Computed values

compound; symmetry; case; functional; result; experimental value
cubic hafnium pyrovanadate; No. 205; -; r2SCAN+U; calculated energy gap 3.08 eV; -
V3N2; Pmn21; (110) surface; r2SCAN; work function φ 3.85 eV; -
Sr3Cu2Sc2O5S2; No. 139; -; HSE06; calculated energy gap 3.19 eV; band gap = 3.3 eV (polycrystal, 295 K, diffuse reflectance)
Ti4TaC4; No. 87; -; r2SCAN; formation energy from the elements -0.90 eV/atom; -